Calculated properties

Q: What does DFT (PBEsol) give for Ga4N3Sb in P3m1?
A: The volume per atom is 15 Å³/atom.

Task: estimate the DFT (PBEsol) result for iron germanide (Fe3Ge) in Pm-3m (-1% axial strain in the [111] direction).
Answer: volume per atom 11 Å³/atom
When unstrained Fe3Ge (P63/mmc) is measured, the volume is 12.21 Å³/atom (diffraction).

Q: What does r2SCAN+D3(BJ) give for CuSiSO2 in Pmc21 (at 4 gigapascals)?
A: The calculated energy band gap is 0.0 eV.

Task: estimate the DFT (PBEsol) result for magnesium tin nitride (MgSnN2) in Cm.
Answer: calculated direct band gap 0.515 eV
When MgSnN2 (alloy, Fm-3m) is measured, the band gap is 2.3 eV.

Task: estimate the r2SCAN+D4 result for beta-GaS (+2.25% axial strain in the [0001] direction).
Answer: volume per atom 22 Å³/atom
Experiment gives unstrained GaS (P63/mmc) a volume of 21.57 Å³/atom (diffraction).

Task: estimate the r2SCAN meta-GGA result for magnesium indium selenide (MgIn2Se4) in P-42m.
Answer: volume per atom 29 Å³/atom

Q: What does DFT (PBEsol) give for scandium gallium aluminum nitride (ScGaAl2N4) in P-42m?
A: The heat of formation is -1.2 eV/atom.

Q: What does r2SCAN meta-GGA give for MgCdSe2 in R3m (on the lattice of MgZnSe2)?
A: The calculated energy band gap is 2.2 eV.

Task: estimate the DFT (PBEsol) result for gold bismuth tungsten oxide (AuBiW2O8) in I-4.
Answer: volume per atom 13 Å³/atom

Q: What does PET-MAD-S 1.6 (machine-learned potential) give for Cu2In2STe3 in C2?
A: The G_VRH is 20.40 GPa, the Young's modulus E in the Hill approximation is 54.10 GPa, the highest zone-center phonon frequency of the computed cell is 276.8 cm⁻¹, the Hill-averaged Poisson ratio is 0.326, the aggregate compressional wave velocity VP is 3.699 km/s and the isotropic aggregate VS is 1.879 km/s.

Q: What does HISS give for AuGeSb in P213?
A: The calculated energy band gap is 0.0 eV.

Q: What does GW (G0W0 from HSE06) give for Ga4GeAs2Se in I-42m?
A: The calculated energy band gap is 1.5 eV.